Simulation summary

BrFe2KP [I4mm, tetragonal], under an applied pressure of 2 GPa by LAK -> net magnetic moment 1.23 μB/atom
tetragonal Mn2Sb [P4/nmm, tetragonal] by DFT (PBEsol) (remark: not the ground state) -> net magnetic moment 1.62 μB/atom; vs expt.: saturation moment per atom 0.627 μB (0 K, absolute saturation)
VCl3 [R-3] by DFT (LDA) (remark: not the ground state) -> net magnetic moment 0.00 μB/atom
FeNiPdPt [P4/mmm, tetragonal], -2.4% (001) biaxial strain by DFT (PBEsol) -> net magnetic moment 1.12 μB/atom
As2FeRbZr [I-4m2, tetragonal], collinear AFM, moments changing sign from one (110) plane to the next by DFT (PBE) -> net magnetic moment 0.00 μB/atom
Ca2ZrMnBi4 [P-4m2] by RPBE -> net magnetic moment 0.38 μB/atom
MnTe [P6_3/mmc, hexagonal], -0.5% (0001) biaxial strain by DFT (PBEsol) -> net magnetic moment 0.00 μB/atom
Sn2V2Te5 [P-3m1] by DFT (LDA) -> net magnetic moment 0.46 μB/atom
MnZnSeTe [P3m1] by DFT (LDA) (remark: not the ground state) -> net magnetic moment 1.15 μB/atom
Al3Co2FeNi2 [I4mm, tetragonal], ε_[100] = -0.8%, uniaxial by DFT (PBEsol) -> net magnetic moment 0.62 μB/atom
AuCuFe2P2 [P-4m2, tetragonal] by DFT (PBE) -> net magnetic moment 0.56 μB/atom
FeNi [R-3m, rhombohedral] by WC -> net magnetic moment 1.60 μB/atom; vs expt.: Fe0.5Ni0.5 (alloy, Fm-3m): saturation moment per atom 1.69 μB (experimental value quoted from Swartzendruber et al.)
NbO4V [P-4m2, tetragonal] by DFT (PBE) -> net magnetic moment 0.33 μB/atom
ReS2Se2Sn [Cm, monoclinic] by HSEsol -> net magnetic moment 0.26 μB/atom
CaIrO3 [Cmcm], +1% biaxial strain in the (001) plane by DFT (LDA) -> net magnetic moment 0.00 μB/atom; vs expt.: unstrained CaIrO3 (Cmcm): saturation moment per atom 0.008 μB (polycrystal, 5 K, SQUID magnetometry)
NiO6Ti2Zn [R3, rhombohedral], under uniaxial strain of -3% in the [1-100] direction, other dimensions fixed by DFT (PBEsol) -> net magnetic moment 0.20 μB/atom
FeLiO4P [R-3, rhombohedral] by LDA+U (remark: not the ground state) -> net magnetic moment 0.00 μB/atom; vs expt.: FeLiO4P (orthorhombic olivine, Pnma): saturation moment per atom 0.6286 μB (single crystal, in a saturating field, 5 K, pulsed-field magnetization)
bcc Fe by DFT (LDA) -> net magnetic moment 1.95 μB/atom; vs expt.: saturation moment per atom 2.216 μB (α, bcc)
EuMg [Pm-3m, cubic], ε_[001] = -3%, uniaxial by DFT (LDA) -> net magnetic moment 3.63 μB/atom
fcc CrH2 by DFT (PBEsol) (remark: not the ground state) -> net magnetic moment 0.28 μB/atom
Ba2CrMnO6 [P-3m1, trigonal], (0001) biaxial strain, ε_∥ = +2%, ε_⊥ = 0 by DFT (PBE) -> net magnetic moment 0.37 μB/atom
BiNiO2S [P4mm] by AM05 -> net magnetic moment 0.00 μB/atom
La2Co2AlAs [P4mm] by DFT (PBE) -> net magnetic moment 0.14 μB/atom
BaHfMnO6W [F-43m, cubic] by DFT (PBEsol) (remark: doubtful) -> net magnetic moment 0.39 μB/atom